Cr3Si-type AlNb3 by r2SCAN-L -> a-axis lattice constant 5.185 angstrom [experimental value: a = 5.183 Å]
rock-salt BaO in Fm-3m by vdW-DF-cx -> ΔH_f -2.70 eV per atom [experimental value: formation enthalpy -558 kJ/mol, or -2.89 eV/atom (298 K)]
hcp Ho by MS2 -> V/N 30.0 Å³/atom [experimental value: volume 31.12 Å³/atom (diffraction)]
SrHI3O9 in P21/c, monoclinic by HSE06+D3 -> a-axis lattice constant 7.000 angstrom, b-axis lattice constant 15.816 angstrom, cell parameter along the c axis 7.294 angstrom, ∠(a, c) 93.51 °
chalcopyrite SnCdAs2 by DFT-r2SCAN -> ΔH_f -0.20 eV per atom [experimental value: formation enthalpy -60.7 kJ/mol, or -0.157 eV/atom]
Ti2Yb2O7 in Fd-3m, cubic by vdW-DF3-opt2 -> a-axis lattice constant 10.047 angstrom [experimental value: a = 10.03 Å (cubic pyrochlore, 300 K, powder X-ray diffraction)]
rock-salt SrSe by optB86b-vdW -> a-axis lattice constant 6.239 angstrom [experimental value: a = 6.23 Å (diffraction)]
calcite-type GaBO3 in R-3c, rhombohedral by DFT-PBE -> ΔH_f -2.09 eV per atom
full-Heusler GaVCo2 by PBE+D3 -> a-axis lattice constant 5.697 angstrom [experimental value: a = 5.779 Å (Heusler)]
K2AgIn3Se6 in C2/c by r2SCAN+D4 -> V/N 30.2 Å³/atom [experimental value: volume 29.69 Å³/atom (293 K, diffraction)]
hcp Mg in P63/mmc, hexagonal by r2SCAN+D3 -> G_iso 24.0 GPa, Young's modulus of a randomly oriented polycrystal 60.3 GPa, Poisson's ratio of a randomly oriented polycrystal 0.259, stiffness matrix element C11 73.2 GPa, stiffness matrix element C12 31.2 GPa, stiffness matrix element C13 21.6 GPa [experimental value: shear modulus 16.5 GPa (298 K), Young's modulus 45 GPa (hcp, 298 K), Poisson's ratio 0.289 (300 K), C11 59.7 GPa (hexagonal, single crystal, 293 K, ultrasonic), C12 26.2 GPa (hexagonal, single crystal, 293 K, ultrasonic), C13 21.7 GPa (experimental value quoted from the AIP Handbook)]
Cr23C6 in Fm-3m, cubic by BEEF-vdW, with its ensemble's spread -> ΔH_f -0.04 eV per atom [experimental value: formation enthalpy -87.2 kcal/mol, or -0.13 eV/atom (298 K)]